Computed values

Task: estimate the DFT (PBEsol) result for orthorhombic Pt2AgCu5 (Cmmm, #65).
Answer: calculated energy band gap 0.0 eV

Q: What does DFT (PBE) give for trigonal ZrSi7C8 (P3m1, #156)?
A: The calculated energy band gap is 0.8 eV.

Q: What does MS2 give for cubic MnAu (Pm-3m, #221)?
A: The calculated energy band gap is 0.0 eV.
Experiment gives MnAu (phase not stated) a band gap of 0 eV (metallic, no gap).

Q: What does DFT (PBE) give for PbSnCl4 (R-3m) (-1.2% biaxial strain in the (11-20) plane)?
A: The calculated energy band gap is 2.9 eV.

Q: What does HSE06 hybrid DFT give for hexagonal K2SeO (P-6m2, #187)?
A: The calculated energy band gap is 1.7 eV.

Q: What does DFT (PBE) give for Sc2GaN3 (Immm) (+3.6% uniaxial strain along [100])?
A: The calculated energy band gap is 0.8 eV.

Q: What does HSE06@PBE give for monoclinic NaLiAl2O4 (Pc, #7) (under biaxial strain of -2% in the (100) plane)?
A: The calculated energy band gap is 5.9 eV.

Task: estimate the HSEsol result for orthorhombic In3Al2N5 (Imm2, #44).
Answer: calculated energy band gap 1.8 eV
Experiment gives Al0.40In0.60N (alloy, P63mc) an optical gap of 2.3 eV (film, 298 K, apparent gap, high residual carrier concentration, optical transmittance).

Task: estimate the HSE03 result for tetragonal barium titanate.
Answer: calculated energy band gap 3.0 eV
Measurements on it find a band gap of 3.3 eV (n-type).

Q: What does PBE0@PBE give for rhombohedral Zn2SSe (R3m, #160) (+2.4% uniaxial strain parallel to [0001])?
A: The calculated energy band gap is 3.2 eV.

Task: estimate the rev-vdW-DF2 result for trigonal WMoSSe3 (P3m1, #156).
Answer: calculated energy band gap 0.7 eV

Task: estimate the DFT (PBEsol) result for monoclinic W4Se7S (Cm, #8).
Answer: calculated energy band gap 0.8 eV

Task: estimate the DFT (PBEsol) result for rhombohedral Zr3NbO8 (R-3m, #166).
Answer: calculated energy band gap 0.0 eV

Q: What does PBE+D3(BJ) give for hexagonal Ga2SeS (P-6m2, #187) (0% unlike-species pairs, P-6m2 ordering)?
A: The calculated energy band gap is 1.1 eV.

Task: estimate the DFT (PBE) result for alpha-silicon nitride (P31c, #159) ([0001], [1-100] shear strain component = +5.4%).
Answer: calculated energy band gap 4.5 eV
When unstrained Si3N4 (P31c) is measured, the optical gap is 5.6 eV (powder, diffuse reflectance edge).

Q: What does DFT (PBE) give for rhombohedral BeZn3Hg3S7 (R3m, #160) (with the lattice vectors of BeCd3Hg3S7)?
A: The calculated energy band gap is 0.2 eV.

Q: What does LDA (VWN) give for hexagonal Co6TiSiGe5 (P6mm, #183) (pressurized to 15 GPa)?
A: The calculated energy band gap is 0.0 eV.

Task: estimate the LDA+U result for rhombohedral Mg2TiSnO6 (R3, #146) (under biaxial strain of -3.6% in the (10-10) plane).
Answer: calculated energy band gap 3.2 eV

Q: What does GW (G0W0 from PBE) give for trigonal LiSbSe2 (P3m1, #156)?
A: The calculated energy band gap is 0.6 eV.

Q: What does r2SCAN meta-GGA give for hexagonal CuIn2SnO6 (P-6m2, #187)?
A: The calculated energy band gap is 0.0 eV.

Q: What does r2SCAN meta-GGA give for trigonal In3GaN4 (P3m1, #156)?
A: The calculated energy band gap is 0.3 eV.

Task: estimate the r2SCAN meta-GGA result for monoclinic WHf2VO8 (Pm, #6) (with the lattice vectors of WTi2VO8).
Answer: calculated energy band gap 0.0 eV

Q: What does r²SCAN+rVV10 give for monoclinic scandium tantalate (Pc, #7)?
A: The calculated energy band gap is 3.6 eV.

Task: estimate the PBE0@PBE result for trigonal Hf3SnS8 (P-3m1, #164).
Answer: calculated energy band gap 2.4 eV

Q: What does PBE0@PBE give for orthorhombic GaB3N2As2 (Pmm2, #25) (pressurized to 4 GPa)?
A: The calculated energy band gap is 1.6 eV.

Task: estimate the GW (G0W0 from PBE) result for cubic AlLaO3 (Pm-3m, #221) (+3% uniaxial strain parallel to [110]).
Answer: calculated energy band gap 4.4 eV
When unstrained AlLaO3 (perovskite, R-3c) is measured, the band gap is 5.6 eV.

Task: estimate the DFT (PBE) result for orthorhombic Hf3Ti4N7 (Immm, #71) ([100], [010] shear strain component = +3.6%).
Answer: calculated energy band gap 0.0 eV

Q: What does PW91 give for tetragonal CsKH2F4 (I422, #97) (under biaxial strain of +2.4% in the (001) plane)?
A: The calculated energy band gap is 6.8 eV.

Q: What does rev-vdW-DF2 give for orthorhombic AlB3N4 (Imm2, #44)?
A: The calculated energy band gap is 2.4 eV.

Q: What does optB88-vdW give for monoclinic WMo2S6 (Cm, #8) (-0.75% uniaxial strain parallel to [010])?
A: The calculated energy band gap is 1.0 eV.

Task: estimate the HSE06 hybrid DFT result for B1 rubidium chloride (under biaxial strain of -1.5% in the (001) plane).
Answer: calculated energy band gap 6.3 eV
As measured, unstrained RbCl (rocksalt, Fm-3m) has a band gap of 8.2 eV (80 K, direct, Γ15(3/2)-Γ1 interband threshold, optical absorption).

Task: estimate the DFT-LDA result for trigonal Al4Te2SeS (P3m1, #156).
Answer: calculated energy band gap 0.8 eV